Computed values

RuNiSrSi$_{2}$ [F222, no. 22] was studied in r2SCAN meta-GGA, where its lattice constant a equals 5.681 Å, its lattice constant b equals 5.682 Å, its lattice constant c equals 10.85 Å, its density equals 5.757 g/cm³, its mean distance to the nearest neighbour equals 2.512 Å and its mean distance from Si to its 4 nearest neighbours equals 2.334 Å. Within r2SCAN meta-GGA, GaPtLaN [P4/nmm, no. 129] is found to have a lattice constant a of 3.973 Å, a lattice constant c of 8.944 Å, a density of 9.828 g/cm³ and a mean distance to the nearest neighbour of 2.171 Å. Within r2SCAN meta-GGA, AlGaZn$_{3}$O$_{6}$ [R3m, no. 160] is found to have a lattice constant a of 3.148 Å, a lattice constant c of 41.54 Å, a density of 5.434 g/cm³ and a mean distance to the nearest neighbour of 1.937 Å. Within r2SCAN meta-GGA, R-Nb$_{2}$O$_{5}$ (+1% uniaxial strain parallel to [010]) is found to have a lattice constant a of 12.83 Å, a lattice constant b of 3.861 Å, a lattice constant c of 3.980 Å, a density of 4.478 g/cm³, a mean distance to the nearest neighbour of 1.858 Å and a shortest distance from Nb to its first shell of neighbours of 1.774 Å. In experiments on unstrained Nb2O5 (phase not stated), the density is 4.47 g/cm³. Within r2SCAN meta-GGA, Mo$_{2}$Ti$_{3}$ [R$\bar{3}$m, no. 166] ((0001) in-plane biaxial strain of -1%) is found to have a lattice constant a of 4.449 Å, a lattice constant c of 14.01 Å, a density of 6.958 g/cm³, a mean distance to the nearest neighbour of 2.636 Å, a shortest distance from Ti to its first shell of neighbours of 2.649 Å and a longest distance from Ti to its first shell of neighbours of 3.199 Å. Within r2SCAN meta-GGA, In$_{2}$B$_{2}$As$_{3}$Sb [Cm, no. 8] is found to have a lattice constant a of 12.94 Å, a lattice constant b of 3.814 Å, a lattice constant c of 7.033 Å, a density of 5.790 g/cm³, a mean distance to the nearest neighbour of 2.258 Å and a β of the conventional cell of 99.03 °. As$_{2}$Se$_{3}$ [P$\bar{3}$m1, no. 164] was studied in HSE06+D3, where its lattice constant a equals 3.736 Å, its lattice constant c equals 9.610 Å, its density equals 5.527 g/cm³, its mean distance to the nearest neighbour equals 2.632 Å, its shortest distance from Se to its first shell of neighbours equals 2.596 Å and its longest distance from Se to its first shell of neighbours equals 2.773 Å. When As2Se3 (amorphous) is measured, the density is 4.62 g/cm³ (290 K). Within DFT (PBEsol), La2BiO2 [I4/mmm] is found to have a lattice constant a of 4.032 Å, a lattice constant c of 14.07 Å, a density of 7.532 g/cm³ and a mean distance to the nearest neighbour of 2.614 Å. In experiments on La2BiO2 (I4/mmm), a = 4.084 Å (powder). Within HSE06 hybrid DFT, LaO$_{2}$ [C2/m, no. 12] is found to have a lattice constant a of 6.799 Å, a lattice constant b of 4.102 Å, a lattice constant c of 6.690 Å, a density of 6.144 g/cm³, a mean distance to the nearest neighbour of 2.085 Å and a β of the conventional cell of 98.04 °. Within r2SCAN meta-GGA, Cu3Au-type SnPt$_{3}$ is found to have a lattice constant a of 4.025 Å, a density of 17.92 g/cm³ and a mean distance to the nearest neighbour of 2.846 Å. Measurements on SnPt3 (Pm-3m) find a = 3.993 Å (ordered Cu3Au type). NiCrBaAs$_{2}$ [I$\bar{4}$m2, no. 119] (16 GPa) was studied in r2SCAN meta-GGA, where its lattice constant a equals 3.799 Å, its lattice constant c equals 12.34 Å, its density equals 7.418 g/cm³, its mean distance to the nearest neighbour equals 2.508 Å, its shortest distance from Ni to its first shell of neighbours equals 2.336 Å and its longest distance from Ni to its first shell of neighbours equals 2.336 Å. Within r2SCAN meta-GGA, MoTiN$_{2}$ [P312, no. 149] is found to have a lattice constant a of 4.943 Å, a lattice constant c of 5.553 Å, a density of 7.286 g/cm³ and a mean distance to the nearest neighbour of 2.141 Å. Within r2SCAN meta-GGA, KB$_{2}$NbO$_{6}$ [R$\bar{3}$, no. 148] is found to have a lattice constant a of 5.072 Å, a lattice constant c of 16.87 Å, a density of 3.308 g/cm³ and a mean distance to the nearest neighbour of 1.575 Å. Within HSE06 hybrid DFT, Ag$_{4}$KCsRb$_{2}$S$_{4}$ [C2/m, no. 12] ((100) in-plane biaxial strain of +1%) is found to have a lattice constant a of 21.14 Å, a lattice constant b of 4.437 Å, a lattice constant c of 7.718 Å, a density of 4.440 g/cm³, a mean distance to the nearest neighbour of 2.876 Å and a shortest distance from S to its first shell of neighbours of 2.543 Å. BiNi$_{6}$V [P4/mmm, no. 123] ((001) in-plane biaxial strain of -1%) was studied in r2SCAN meta-GGA, where its lattice constant a equals 3.622 Å, its lattice constant c equals 7.417 Å, its density equals 10.44 g/cm³, its mean distance to the nearest neighbour equals 2.480 Å, its shortest distance from Bi to its first shell of neighbours equals 2.561 Å and its longest distance from Bi to its first shell of neighbours equals 2.739 Å. Within HSE06 hybrid DFT, Al$_{3}$Ga$_{2}$P$_{4}$As [Imm2, no. 44] is found to have a lattice constant a of 3.899 Å, a lattice constant b of 3.899 Å, a lattice constant c of 27.55 Å, a density of 3.324 g/cm³, a mean distance to the nearest neighbour of 2.380 Å and a shortest distance from P to its first shell of neighbours of 2.373 Å.